Computed values

1. Zn2NBr [Pna21], (100) surface, 9.3 Å film: hybrid DFT (HSE06) theoretical Eg^dir 2.871 eV [measured: bulk Zn2NBr (Pna21): band gap = 3.28 eV]
2. (100) AgZnVO₄ surface [I4̄, no. 82], film thickness 7.6 Å: hybrid DFT (HSE06) theoretical Eg^dir 3.947 eV
3. HgPH₃ [P2₁/m, no. 11], 2D sheet, layer number N = 1: r2SCAN+rVV10 theoretical Eg^dir 3.011 eV
4. In₃Ga₃STe₅ [Cm, no. 8], 2D sheet, layer number N = 1: HISS theoretical Eg^dir 2.106 eV, directionally averaged hole effective mass (harmonic mean) 0.447 m₀
5. (100) Cs₂MgCl₄ surface [I4/mmm, no. 139], film thickness 10.1 Å: DFT (LDA) theoretical Eg^dir 4.851 eV
6. MgCdSSe [Pmn2₁, no. 31]: MGGAC theoretical Eg^dir 2.693 eV
7. Sr2CaP4 [Fdd2]: hybrid DFT (HSE06) theoretical Eg^dir 1.685 eV
8. (110) LaAuSn surface [F4̄3m, no. 216], film thickness 4.9 Å: r2SCAN+D3(BJ) theoretical Eg^dir 0.561 eV
9. (100) Al₆P₅Sb surface [C2, no. 5], film thickness 11.8 Å: HISS theoretical Eg^dir 1.820 eV
10. (112̄0) BaTlAs surface [P3m1, no. 156], film thickness 6.9 Å: HISS+SOC theoretical Eg^dir 1.145 eV
11. (110) LaCuO₃ surface [Pbcm, no. 57], film thickness 7.6 Å: vdW-DF-C09 theoretical Eg^dir 0.454 eV
12. (100) SrMgSi surface [Pnma, no. 62], film thickness 7.7 Å: hybrid DFT (HSE06) theoretical Eg^dir 0.417 eV
13. SrPtO3 [Cmcm], (110) surface, 12.2 Å film: DFT (r2SCAN) theoretical Eg^dir 0.515 eV
14. (110) zincblende BP surface [F4̄3m, no. 216], film thickness 9.6 Å: hybrid DFT (HSE06) theoretical Eg^dir 2.347 eV [measured: BP (F-43m): smallest direct gap = 4.25 eV (film, photo- and electroreflectance)]
15. (110) MgCd₂Te₃ surface [Cmc2₁, no. 36], film thickness 9.0 Å: sX-LDA theoretical Eg^dir 2.367 eV
16. (101̄0) BaZrO₃ surface [R3̄c, no. 167], film thickness 5.1 Å: HSEsol theoretical Eg^dir 4.286 eV [measured: bulk BaZrO3 (cubic perovskite, Pm-3m): smallest direct gap = 4.86 eV (UV-visible transmittance)]
17. CsH₂N [P2₁/m, no. 11]: hybrid DFT (HSE06) theoretical Eg^dir 3.213 eV
18. Y₂CBr₂ [R3̄m, no. 166]: HSEsol+SOC theoretical Eg^dir 1.615 eV, directionally averaged hole effective mass (harmonic mean) 0.856 m₀
19. (112̄0) NaICl₂ surface [P6₃/mmc, no. 194], film thickness 10.9 Å: hybrid DFT (HSE06) theoretical Eg^dir 2.765 eV
20. (001) Cs₂PdH₂ surface [Pnnm, no. 58], film thickness 13.6 Å: hybrid DFT (HSE06) theoretical Eg^dir 2.312 eV
21. K2HOBr [P21/m], (100) surface, 12.6 Å film: HISS+SOC theoretical Eg^dir 5.397 eV
22. TaN [I4₁md, no. 109]: HISS+SOC theoretical Eg^dir 1.186 eV
23. CaAg2S2 [P-3m1]: r2SCAN+SOC theoretical Eg^dir 1.249 eV
24. (112̄0) In₃Al₂P₃Sb₂ surface [R3m, no. 160], film thickness 6.3 Å: DFT (PBEsol) theoretical Eg^dir 0.302 eV